{"compound": "lanthanum rhodium phosphide LaRhP", "space_group": "I41md", "method": "HSE06", "remark": "without LO-TO splitting", "highest zone-center phonon frequency [cm⁻¹]": 322}
{"compound": "cadmium tantalum oxide CdTa2O6", "space_group": "C2/m", "method": "HSE06+BSE", "binding energy of the lowest direct exciton [eV]": 0.601, "refractive index at 589 nm with excitons": 2.147}
{"compound": "BiSbTe5", "space_group": "Cm", "system": "-1% uniaxial strain along [010]", "method": "r2SCAN+D3(BJ)", "lowest optical phonon at the zone centre (negative if imaginary) [cm⁻¹]": 32.38}
{"compound": "lead germanide Pb3Ge7", "space_group": "R3m", "method": "LDA", "volume [Å³ per atom]": 25.8}
{"compound": "intermetallic Ta3W6Ti2Nb", "space_group": "Immm", "method": "LDA", "remark": "doubtful: it includes the strain energy of another functional's geometry", "formation energy [eV per atom]": -0.04}
{"compound": "Cd2Mg2STe3", "space_group": "Pmm2", "method": "PET-OMAD-S (machine-learned potential)", "remark": "without LO-TO splitting", "highest zone-center phonon frequency [cm⁻¹]": 301}
{"compound": "cesium silver bromide CsAgBr2", "space_group": "R-3m", "method": "HSE06", "theoretical smallest direct gap [eV]": 3.685}
{"compound": "V3Sn", "space_group": "P4/mmm", "method": "PBEsol", "resistivity times mean free path, ρλ (in the basal plane) [10⁻¹⁶ Ω m²]": 13.07, "resistivity times mean free path, ρλ (along c) [10⁻¹⁶ Ω m²]": 15.05}
{"compound": "mercury oxide HgO2", "space_group": "Pa-3", "system": "at 5 GPa", "method": "MACE-MPA-0 (machine-learned potential)", "lowest optical phonon at the zone centre (negative if imaginary) [cm⁻¹]": 32.18}
{"compound": "C6H4ClNO2", "space_group": "P1", "system": "at 2 GPa", "method": "r2SCAN+D3(BJ)", "volume [Å³ per atom]": 9.8, "experiment": "C6H4ClNO2 (P1) at ambient pressure: volume = 11.08 Å³/atom (90 K, diffraction)"}
{"compound": "Zr2TaSiC4", "space_group": "P3m1", "system": "+3% biaxial strain in the (11-20) plane", "method": "PBEsol", "remark": "without LO-TO splitting", "highest zone-center phonon frequency [cm⁻¹]": 713}
{"compound": "barium platinum fluoride BaPtF6", "space_group": "R-3m", "method": "AM05", "theoretical smallest direct gap [eV]": 2.512}
{"compound": "Ru3GeSi2", "space_group": "P4/mmm", "method": "TM", "remark": "doubtful: it includes the strain energy of another functional's geometry", "formation energy [eV per atom]": -0.66}
{"compound": "BaSrFeTaO6", "space_group": "F-43m", "method": "HSE06", "remark": "not the ground state", "density [g/cm³]": 7.171, "mean distance to the nearest neighbour [Å]": 2.158, "lattice constant a [Å]": 8.024, "mean distance from Ba to its 12 nearest neighbours [Å]": 2.837, "mean distance from Sr to its 12 nearest neighbours [Å]": 2.837}
{"compound": "intermetallic Pt3Pd6TlCd2", "space_group": "C2/m", "method": "optB88-vdW", "theoretical band gap [eV]": 0.00}
{"compound": "intermetallic CaZrIr2", "space_group": "P4/mmm", "method": "MACE-MPA-0 (machine-learned potential)", "volume [Å³ per atom]": 19.3}